DFT results

With MACE-MPA-0 (machine-learned potential), we obtain for N2 V3 (R-3c) an elastic tensor component C44 of 132.8 GPa, a Voigt-Reuss-Hill Poisson ratio ν_VRH of 0.321, a polycrystalline longitudinal sound velocity of 8.011 km/s, a polycrystalline transverse sound velocity of 4.112 km/s and a Debye temperature from elastic constants of 642.2 K.
With r2SCAN, we obtain for S3 Sc1 Y1 (R3c) a density of 3.309 g cm⁻³, an average nearest-neighbor distance of 2.587 Å, a unit cell dimension a of 6.686 Å, a lattice parameter c of 17.89 Å and a mean distance d_avg of the 6 nearest atoms from the Y site of 2.741 Å. As measured, S3 Sc1 Y1 (orthorhombic, Pna21) has a density of 3.63 g/cm³ (single crystal, X-ray density).
With PBEsol, we obtain for ZrSi2-type HfGe2 (+1.5% equibiaxial strain in (001)) a cell volume per atom of 17.7 Å³/atom. When unstrained HfGe2 (Cmcm) is measured, the volume is 18.03 Å³/atom (diffraction).
With r2SCAN, we obtain for NaPbIrH6 (P3m1) a static relative permittivity of 25.7.
With r2SCAN+rVV10, we obtain for Au2 Nb3 (I4/mmm) (-1.2% equibiaxial strain in (001)) a calculated electronic band gap of 0.00 eV.
Calculations on Sc2InGaO6 (P-3m1) (at 3 GPa) with PBEsol (remark: without LO-TO splitting) yield a highest-frequency Γ mode without LO–TO splitting of 669 cm-1.
With r2SCAN, we obtain for Co1 Ge1 Ir1 Ti1 (I-4m2) ([001] axis strained by +2%, remaining dimensions unchanged) a calculated electronic band gap of 0.00 eV.
Calculations on ordered Sr2Sn0.5Ge0.5O4 (C2/m) with LDA yield a calculated electronic band gap of 2.82 eV.
Calculations on ordered MoOBr0.5Cl3.5 (P1) with rVV10 yield a GH of 10.15 GPa, a polycrystalline Young's modulus (Hill) of 25.38 GPa, a maximum zone-centre phonon frequency ω_max of the modelled cell of 943.4 cm-1, a ΔH_mix relative to MoOCl4 (I4) and MoOBr4 (I4) of 1.260 meV per atom and a Voigt-Reuss-Hill Poisson ratio ν_VRH of 0.251.
Calculations on Mo1 Nb3 W2 (P2/m) ([001] axis strained by +2.25%, remaining dimensions unchanged) with r2SCAN yield a lowest zone-center optical phonon frequency (negative if imaginary) of 102.4 cm-1.
With PET-MAD-S 1.6 (machine-learned potential), we obtain for ScAlF6 (Fm-3m) a lowest zone-center optical phonon frequency (negative if imaginary) of -43.07 cm-1.
Calculations on Si1 Ta2 (P-3m1) with r2SCAN+rVV10 yield a calculated electronic band gap of 0.00 eV. In the lab, Si1 Ta2 (I4/mcm) shows a band gap of 0 eV (metallic, no gap).
With r2SCAN, we obtain for Cu1 Ga2 Zr1 (P4/mmm) (pressure: 1.5 GPa) (remark: without LO-TO splitting) a highest-frequency Γ mode without LO–TO splitting of 260 cm-1.
Calculations on Al1 Y2 Zn1 (Amm2) with PBEsol yield an E_form of -0.36 eV/atom.
With MS-PBEl, we obtain for zinc-blende ZnS (F-43m) (+2% biaxial strain in the (110) plane) a cell volume per atom of 20.8 Å³/atom. As measured, unstrained ZnS (F-43m) has a volume of 19.78 Å³/atom (diffraction).
With optB88-vdW, we obtain for CdAlSbSe (R3m) (-3% biaxial strain in the (0001) plane) (remark: without LO-TO splitting) a highest-frequency Γ mode without LO–TO splitting of 340 cm-1.
Calculations on Ga1 La2 Ni3 (P-6m2) with SevenNet-l3i5 (machine-learned potential) yield a GH of 8.92 GPa, a polycrystalline Young's modulus (Hill) of 25.83 GPa, an elastic tensor component C11 of 111.1 GPa, an elastic tensor component C12 of 101.7 GPa, an elastic tensor component C13 of 73.77 GPa and an elastic tensor component C33 of 79.09 GPa.
Calculations on Ba2 S3 Sr1 (P-3m1) with PET-OMAD-S (machine-learned potential) (remark: without LO-TO splitting) yield a highest-frequency Γ mode without LO–TO splitting of 243 cm-1.
With HSE06, we obtain for Cu2 Ni1 Pt1 (P4/mmm) (same cell size and shape as Cu2NiCo) (remark: doubtful: the average over energy may be far from the value at the Fermi level itself, and can even change the other way) a density of states N(E) averaged over approximately EF ± 0.2 eV of 0.294 states/eV per atom.
With HSE06, we obtain for Nb1 Pt2 (I4/mmm) a lowest zone-center optical phonon frequency (negative if imaginary) of 114.7 cm-1.
Calculations on Hf1 In1 N1 Zr1 (P-3m1) with PBEsol yield an elastic tensor component C33 of 246.0 GPa, an elastic tensor component C44 of 98.37 GPa, a Voigt-Reuss-Hill Poisson ratio ν_VRH of 0.250, a polycrystalline longitudinal sound velocity of 5.241 km/s, a polycrystalline transverse sound velocity of 3.027 km/s and a Debye temperature from elastic constants of 391.2 K.
Calculations on hcp Co (P63/mmc) (under uniaxial strain of +1% in the [1-100] direction) with PBEsol yield a ⟨ε⊥⟩ of -0.261 %.
Calculations on CdAl4P4S (R3m) with MACE-MPA-0 (machine-learned potential) yield a cell volume per atom of 21.6 Å³/atom.
Calculations on Cu2 Se4 Sn1 Zn1 (I-42m) (+2% equibiaxial strain in (110)) with r2SCAN yield a unit cell dimension a of 5.705 Å, a lattice parameter c of 11.65 Å, a density of 5.497 g cm⁻³, an average nearest-neighbor distance of 2.457 Å, a shortest Zn nearest-neighbour distance of 2.482 Å and a largest Zn–ligand distance in the first coordination shell of 2.506 Å. In the lab, unstrained Cu2 Se4 Sn1 Zn1 (stannite, I-42m) shows a density of 5.67 g/cm³ (298 K). In the lab, unstrained Cu2 Se4 Sn1 Zn1 (I-42m) shows a = 5.692 Å (polycrystal, powder X-ray diffraction).